compound & symmetry & theory & calculated band gap [eV] & experimental value \\
\hline
AgBr$_{6}$KPd & R3, rhombohedral & DFT-HSE06 & 1.40 & - \\
O$_{4}$ScSr$_{2}$ & I4/mmm, tetragonal & DFT-r2SCAN & 0.00 & - \\
CdKNaO$_{2}$ & C2/c, monoclinic & DFT-HSE06 & 2.52 & - \\
M-Nb2O5 & I4/mmm & DFT-HSE06 & 2.81 & Nb2O5 (phase not stated): band gap 3.4 eV (n-type) \\
F$_{6}$Rb$_{2}$Ru & P-3m1, trigonal & DFT-PBE & 0.00 & - \\
ordered PdI0.5Br1.5 & Cc & HSE06+D3 & 1.83 & - \\
cesium triiodide & Pnma, orthorhombic & DFT-HSE06 & 2.67 & band gap 1.79 eV (single crystal) \\
CoO$_{2}$Rb & Cmcm, orthorhombic & DFT-HSE06 & 3.94 & - \\